{"compound": "ErCsS2", "space_group": "R-3m", "system": "(0001)-plane biaxial strain: +2.4%", "method": "r²SCAN", "volume [Å³/atom]": 29.7}
{"compound": "In2Ag2SeS3", "space_group": "C2", "method": "GGA-PBEsol", "volume [Å³/atom]": 24.6}
{"compound": "NaKCs2OI2", "space_group": "Immm", "system": "(001)-plane biaxial strain: -2.4%", "method": "PET-OMat-S (machine-learned potential)", "volume [Å³/atom]": 38.1}
{"compound": "LiRb2Sb", "space_group": "F-43m", "method": "r2SCAN+D3(BJ)", "volume [Å³/atom]": 33.1}
{"compound": "B19 IrW", "space_group": "Pmma", "system": "(100)-plane biaxial strain: -0.75%", "method": "MS1", "volume [Å³/atom]": 14.5, "experiment": "unstrained IrW (Pmma): volume = 14.78 Å³/atom (diffraction)"}
{"compound": "Ta3MoGeP3", "space_group": "Amm2", "method": "r²SCAN", "volume [Å³/atom]": 15.9}
{"compound": "Hf4AgCu", "space_group": "P4/mmm", "method": "SevenNet-0 (machine-learned potential)", "volume [Å³/atom]": 19.8}
{"compound": "ordered In0.25Ga0.75P", "space_group": "Pm", "method": "GFN1-xTB (tight binding)", "volume [Å³/atom]": 23.2}
{"compound": "FeMnLa2O6", "space_group": "R-3", "method": "r²SCAN", "volume [Å³/atom]": 11.7}
{"compound": "C5Si3", "space_group": "Cm", "method": "WC", "volume [Å³/atom]": 9.3}
{"compound": "Ta2WMoC4", "space_group": "P3m1", "method": "GGA-PBEsol", "volume [Å³/atom]": 10.8}
{"compound": "B2 MgAu", "space_group": "Pm-3m", "method": "r²SCAN", "volume [Å³/atom]": 17.5, "experiment": "volume = 17.48 Å³/atom (diffraction)"}
{"compound": "ZnPt2Sc", "space_group": "I4/mmm", "method": "r²SCAN", "volume [Å³/atom]": 15.6}
{"compound": "rhombohedral dibismuth tritelluride", "space_group": "R-3m", "system": "[1-100] axis strained uniaxially by -1.2%", "method": "HSE06+D3", "volume [Å³/atom]": 34.5, "experiment": "unstrained Bi2Te3 (R-3m): volume = 33.87 Å³/atom (diffraction)"}
{"compound": "SnRh2Cr", "space_group": "I4/mmm", "method": "rev-vdW-DF2", "volume [Å³/atom]": 15.0}
{"compound": "BeCd3S2Se2", "space_group": "R3m", "method": "PET-MAD-S 1.6 (machine-learned potential)", "volume [Å³/atom]": 24.1}